DFT results

r2SCAN+rVV10 predicts that the (01-18) surface of rhombohedral CdInPS (R3m, No. 160) has a surface energy γ of 0.72 J m-2.
r2SCAN gives KBH4 (P42/nmc) a crystallographic density D_x of 1.25 g/cm³, an E_compound − E_competing phases of -126 meV atom⁻¹ and a cohesion energy of 3.19 eV/atom. As measured, KBH4 (Fm-3m) has a density of 1.17 g/cm³.
r2SCAN+rVV10 gives orthorhombic InS3Sm (Pmc2_1, No. 26) (remark: without LO-TO splitting) a top zone-centre optical mode of 355 1/cm.
r2SCAN+rVV10 predicts that tetragonal BiCaIn2 (P4/mmm, No. 123) has a crystallographic density D_x of 7.24 g/cm³, an E_compound − E_competing phases of 38 meV atom⁻¹, a cohesion energy of 2.97 eV/atom and a N(E_F) of 0.38 per eV per atom.
ensemble Monte Carlo (on r2SCAN's valleys corrected by HSE06) predicts that Li2SnN2 (P-3m1) has a drop in electron drift velocity from its peak to its value at twice the peak field of 29 %, a maximum of the electron velocity–field curve of 2.42 10⁷ cm/s, an electric field to reach 90% of the maximum electron drift velocity of 200 kV/cm, an electron mobility parallel to the electric field (Monte Carlo) of 580 cm²/Vs, an electron peak-velocity field of 290 kV/cm and an average energy per electron in an electric field of 300 kV/cm of 0.391 eV.
r2SCAN gives orthorhombic CoSc2Zr (Cmcm, No. 63) a G-modulus of 30 GPa and an E of 81 GPa.
r2SCAN+U predicts that PbSb2O6-type manganese antimonate has an average volume per atom of 12.2 Å³/atom. When it is measured, the volume is 12.16 Å³/atom (298 K, diffraction).
the Boltzmann equation for a metal (on r2SCAN's electron-phonon coupling, with PBEsol's spin-orbit correction) gives La3HfPd12 (Im-3m) (spin-orbit: if heavy) a phonon contribution to the electrical resistivity at room temperature of 11.20 micro-ohm cm, an electrical resistivity due to phonon scattering at room temperature in the direction of highest conductivity (r²SCAN plus any spin-orbit coupling correction) of 11.20 micro-ohm cm, a maximum-to-minimum directional resistivity ratio from r2SCAN with any spin-orbit coupling correction of 1.00, a r2SCAN electron mean free path at room temperature, including any spin-orbit correction of 25.6 nm, a τ_Drude (300 K, r2SCAN, SOC-corrected where applicable) of 35.3 fs and a ρ(300 K) for 8 nm × 8 nm wire (r2SCAN, SOC-corrected where applicable) of 25.8 micro-ohm cm.
r2SCAN predicts that open-framework silicon (Si24) (Cmcm, No. 63) has a crystallographic density D_x of 2.15 g/cm³, an E_compound − E_competing phases of 110 meV atom⁻¹ and a cohesion energy of 4.56 eV/atom. As measured, it has a density of 2.163 g/cm³ (Si24). As measured, Si (Fd-3m) has a cohesive energy of 450 kJ/mol (heat of vaporisation).
r2SCAN gives the (110) surface of La4Rh3Au (Pmm2) a surface energy γ of 0.85 J m-2.
r2SCAN+rVV10 gives the (1 0 0) surface of tetragonal LiO2Ti (I4_1/amd, No. 141) a work function of 2.00 eV.
r2SCAN+U, with HSE06's ε∞ gives SrCaCuO3 (Imm2) a total (electronic + ionic) dielectric constant of 14.6.
r2SCAN predicts that tetragonal B2Cr5Si (I4/mcm, No. 140) has an rms group velocity of electrons at the Fermi energy of 2.04 10⁵ m/s, an intraband plasma frequency for a-axis polarisation of 2.08 eV, a plasma energy along the b direction of 2.08 eV and a c-axis plasma frequency of 1.32 eV.
HSE06 predicts that monoclinic wolframite scandium niobate has a calculated direct gap E_g^dir of 5.22 eV, a crystallographic density D_x of 4.83 g/cm³ and an E_compound − E_competing phases of -51 meV atom⁻¹. Measurements on it find a band gap of 4.8 eV (monoclinic wolframite-type, powder, UV-vis diffuse reflectance).
r2SCAN+rVV10 gives orthorhombic ClCrSe (Pmmn, No. 59) a MFP below which phonons contribute 50% of κ_lat at room temperature (r²SCAN, BTE) of 39.4 nm and a four-phonon contribution to the total scattering rate of heat-carrying phonons at room temperature (BTE, r2SCAN) of 8.8 %.
r2SCAN gives orthorhombic CrOS2Sc (Pnma, No. 62) a formation energy from the elements of -2.07 eV/atom.
PBEsol gives tetragonal RuZr3 (P4/mmm, No. 123) an Allen–Dynes logarithmic average frequency of 16.3 meV, a λ_L (clean limit) of 49 nm, a clean-limit coherence length of 248 nm, a spread of SC gap Δ(k) over the FS of 58 % and a λ × mean-squared phonon energy of 169 meV².
r2SCAN gives CoInF6 (R-3) a site magnetic moment (max.) of 3.12 Bohr magnetons and a magnetization of 0.00 T.
r2SCAN+rVV10 predicts that the (3 2 1) surface of cubic Ca4S3 (I-43d, No. 220) (remark: perhaps lowered by a distortion) has a surface energy γ of 0.35 J m-2.
HSE06 gives monoclinic NdO9Ta3 (P2_1/m, No. 11) (remark: 4f levels left out) a calculated direct gap E_g^dir of 5.03 eV and a calculated band gap with SOC of 4.79 eV.
r2SCAN+rVV10 gives spinel Sn3N4 (Fd-3m) an average volume per atom of 13.1 Å³/atom.
r2SCAN predicts that NbSi2 (Cmcm) has a G-modulus of 91 GPa and an E of 230 GPa. Measurements on NbSi2 (P6222) find a shear modulus of 153.2 GPa (single crystal, resonant ultrasound spectroscopy) and a Young's modulus of 362.8 GPa (single crystal, resonant ultrasound spectroscopy).
r2SCAN predicts that tetragonal MoW (P4/nmm, No. 129) has a calculated bandgap of 0.00 eV.
DD-r2SCANH with spin-orbit coupling gives spinel magnesium orthogermanate a calculated bandgap of 7.05 eV. Experimentally, Mg2GeO4 (spinel, Fd-3m) has an optical gap of 5.1 eV (film, spectroscopic ellipsometry).